cubic Cr<sub>2</sub>CuO<sub>4</sub> | DFT-PBE | maximum site-projected spin moment: 2.585 μB; vs measured: Cr2CuO4 (Fddd): ordered moment 2.61 μB (for Cr, 2 K, neutron powder diffraction)
chalcopyrite MgSiN2 in I-42d, +0.75% biaxial strain in the (001) plane | DFT-PBE | cell volume per atom: 11 Å3/atom
rhombohedral CSi<sub>3</sub> in R-3m, #166 | BLYP | cell volume per atom: 16 Å3/atom
InAuO in Cmme | DFT-PBE | a-axis lattice constant: 6.389 Å | b lattice parameter: 8.473 Å | c: 4.773 Å | calculated density: 8.426 g/cm3 | avg. NN distance r<sub>NN</sub>: 2.167 Å